The neutral point defect V_{Ca} in triclinic CrCaP2O7 in P-1 (44-atom cell) was studied in DFT-LDA (remark: not the ground state; doubtful), where its theoretical widest gap near the Fermi level equals 0.516 eV.

Within DD-r2SCANH, the point defect Te_{S} (site 3 of 3) in hexagonal ordered MoS1.5Se0.5 in P-6m2 (1 in 18) is found to have a theoretical widest gap near the Fermi level of 0.982 eV and a theoretical gap between filled and empty levels of 0.982 eV. Measurements on MoS1.5Se0.5 (alloy, P63/mmc) find an optical gap of 1.79 eV (1 layer, photoluminescence).

Within HSE06+D3(BJ), the point defect Bi_{Te} (next to 1 Hg and 3 Zn) in monoclinic ZnHgSTe in P2 (1 in 6) is found to have a theoretical widest gap near the Fermi level of 0.643 eV and a theoretical gap between filled and empty levels of 0.000 eV.

A neutral Zn vacancy (site 1 of 8) in Zn8S3Te5 in Pm (32-atom cell) was studied in GGA-PBEsol, where its theoretical widest gap near the Fermi level equals 0.938 eV and its theoretical gap between filled and empty levels equals 0.000 eV.

Within GW (G0W0 from PBE), a neutral O interstitial in Sc2C3N6 in C2/m (33-atom cell) is found to have a theoretical widest gap near the Fermi level of 3.543 eV and a theoretical gap between filled and empty levels of 3.543 eV.

monoclinic SnIn2Mg3O8 in Cm was studied in HSE06 hybrid DFT, where its theoretical widest gap near the Fermi level equals 3.019 eV and its theoretical gap between filled and empty levels equals 3.019 eV.

Within r2SCAN+D4, the point defect O_{S} in trigonal Cu2CaS2 in P-3m1 (1 in 18) is found to have a theoretical widest gap near the Fermi level of 1.571 eV and a theoretical gap between filled and empty levels of 1.571 eV.

CaMgVO4F in C2/c was studied in M05, where its theoretical widest gap near the Fermi level equals 6.480 eV and its theoretical gap between filled and empty levels equals 6.480 eV.

Within DFT-LDA, ilmenite nickel titanate in R-3 (remark: not the ground state) is found to have a theoretical widest gap near the Fermi level of 0.518 eV and a theoretical gap between filled and empty levels of 0.518 eV.

Within HSE06+D3(BJ), the neutral point defect Se_{i} in trigonal Ga6Se5S in P3m1 (36-atom cell) is found to have a theoretical widest gap near the Fermi level of 1.923 eV and a theoretical gap between filled and empty levels of 1.923 eV.

Within GGA-PBEsol, CdZnSeTe in Pmm2 is found to have a theoretical widest gap near the Fermi level of 0.500 eV and a theoretical gap between filled and empty levels of 0.500 eV.

Within GGA-PBEsol, Co substituting for B in CuBC4N4 in P-43m (1 in 4) is found to have a theoretical widest gap near the Fermi level of 1.280 eV and a theoretical gap between filled and empty levels of 0.373 eV.

3R β-CuCNS in R3m was studied in vdW-DF2, where its theoretical widest gap near the Fermi level equals 2.182 eV and its theoretical gap between filled and empty levels equals 2.182 eV. In experiments on CuCNS (R3m), the optical gap is 3.6 eV (β, p-type, absorption edge at 345 nm, diffuse reflectance).

Within HSE06 hybrid DFT, the point defect Mn_{In} (next to 1 In and 3 S) in trigonal Ga2In2SSe3 in P3m1 (1 in 8) is found to have a theoretical widest gap near the Fermi level of 1.089 eV, a theoretical gap between filled and empty levels of 0.035 eV, a net spin moment of the cell of 4 μB and a largest spin moment on one atom of 4.281 μB.

The point defect Se_{I} (site 2 of 2) in orthorhombic SnInI3 in Cmcm (1 in 18) was studied in HSE06 hybrid DFT (remark: doubtful), where its theoretical widest gap near the Fermi level equals 0.823 eV.

The neutral point defect Zr_{Ti} in tetragonal TiZrGe2Te2 in P4mm (24-atom cell) was studied in LC-ωPBE (remark: doubtful), where its theoretical widest gap near the Fermi level equals 3.286 eV and its theoretical gap between filled and empty levels equals 3.286 eV.